DFT results

ScHf4N5 (space group R-3m), dilute Fe solute by r²SCAN → dissolution energy of iron 0.77 eV, ΔH_sol(Fe) at saturation 0.77 eV, change in crystal volume on incorporating a single iron impurity -2.3 Å^3
NiV2O6 (space group P-1), (120) surface by r2SCAN+U+rVV10 (remark: perhaps lowered by a distortion) → surface energy γ 0.96 J/m²
arcanite (K2SO4) by r²SCAN → average volume per atom 15.3 Å3/atom [experimental value: volume = 15.36 Å³/atom (200 K, diffraction)]
monoclinic Bi2Se3 (space group C2/m), interstitial sulfur atom by the study of a defect (r2SCAN+rVV10, against HSE06's band edges) → energy of formation of the defect with the Fermi energy at the gap centre, in the growth limit that favours it 1.50 eV, interstitial formation energy at mid-gap (elemental reference) 0.95 eV
tetragonal Ag2CdSiTe4 (space group I-42m) by HSE → calculated Eg^dir 1.10 eV, calculated Eg (with SOC) 0.87 eV, mass per unit volume 5.68 g/cm^3, energy above the convex hull of competing phases -4 meV atom⁻¹
orthorhombic KSn3As3 (space group Pnma) by HSE → calculated Eg^dir 1.42 eV, calculated Eg (with SOC) 1.31 eV, mass per unit volume 4.72 g/cm^3, energy above the convex hull of competing phases -50 meV atom⁻¹
cubic Ba2SrTeO6 (space group Fm-3m) by r²SCAN → magnetization M 0.00 Bohr magnetons per atom
monoclinic LiBiBr4 (space group C2/m) by r²SCAN → shear modulus of elasticity 6 GPa, Young's modulus 14 GPa
tetragonal SrIr2Zn9 (space group I4_1/amd) by r²SCAN → ΔEf -0.30 eV/atom
LiPd6Pt (space group Fm-3m) by r²SCAN → average volume per atom 14.6 Å3/atom
hexagonal Ba3AsP2 (space group P-62m) by r²SCAN → r2SCAN electronic dielectric constant 7.14
orthorhombic PbSnS2 (space group Pmc2_1) by optB86b-vdW → ΔEf -0.56 eV/atom
monoclinic DyMg4O(BO3)3 (space group Cm) by the Hubbard-I limit (on PBEsol, with multiplets scaled to measurement) → valence state of the f-block ion (Hubbard-I limit) 3, energy cost of promoting an electron from the occupied bands into the f states within Hubbard-I 5.6 eV
tetragonal MgZnSi2P4 (space group I-4) by r²SCAN → magnetization M 0.00 Bohr magnetons per atom
tetragonal Ga2SiSe (space group I-42d) by HSE06+D3 → magnetization M 0.00 Bohr magnetons per atom
monoclinic Pd7Ga3 (space group C2/m) by r²SCAN → ΔEf -0.59 eV/atom
tetragonal Ag16Ga7Al8AsS32 (space group I-4) by r2SCANh → calculated band gap Eg 2.10 eV
Gd16Bi15SbO48 (space group R3) by r²SCAN (remark: the magnetic order is undecided) → magnetization M 0.00 Bohr magnetons per atom
hexagonal PbY3N2 (space group P6_3/mmc) by r²SCAN → shear modulus of elasticity 72 GPa, Young's modulus 177 GPa
tetragonal Mg2Ag5Sn (space group P4/mmm), neutral magnesium monovacancy, Mg-rich by r²SCAN → E_f 1.03 eV
tetragonal Ta5Ga3 (space group I4/mcm) by r²SCAN → hydrogen adsorption energy calculated with the r²SCAN functional -1.34 eV
Pt6InSn (space group Fm-3m), (110) surface by r²SCAN → surface energy γ 1.65 J/m²
antifluorite Mg2C, carbon self-interstitial by the study of a defect in DD-RSH-CAM (with r2SCAN's lattice and size correction) → donor level below the CBM (DD-RSH-CAM) 0.03 eV, distance of the deepest charge transition level from the closer band edge, calculated with DD-RSH-CAM 0.52 eV
tetragonal RbNi2S2 (space group I4/mmm) by r²SCAN → mass per unit volume 4.64 g/cm^3, energy above the convex hull of competing phases 55 meV atom⁻¹, cohesion energy 3.93 eV/atom, total density of states (TDOS) at EF 0.55 per eV per atom
Co2FeSi (space group Fm-3m) by r²SCAN → magnetization M 1.50 Bohr magnetons per atom [experimental value: saturation moment per atom = 1.492 μB (L2_1 Heusler, 5 K, SQUID magnetometry)]
SrSiF6 (space group R-3m) by DD-r2SCANH with spin-orbit coupling → calculated band gap Eg 13.98 eV
Au (space group Fm-3m) by r²SCAN → incompressibility 154 GPa [experimental value: bulk modulus = 172 GPa]
Ni2HfSi (space group P63/mmc) by r²SCAN (remark: with spin-orbit coupling) → energy above the convex hull of competing phases 41 meV atom⁻¹
monoclinic Ca4TbO(BO3)3 (space group Cm) by HSE (remark: 4f levels left out) → calculated Eg^dir 6.23 eV
BiTa3O9 (space group P21/m) by r²SCAN → shear modulus of elasticity 83 GPa, Young's modulus 202 GPa
cubic Gd4As3 (space group I-43d) by r2SCAN+rVV10 → calculated band gap Eg 0.00 eV
monoclinic Nb2O2F3 (space group C2/c), (1 0 0) slab by the study of adsorption in BEEF-vdW (on RPBE's structures) → BEEF-vdW ensemble uncertainty in the H adsorption energy 0.21 eV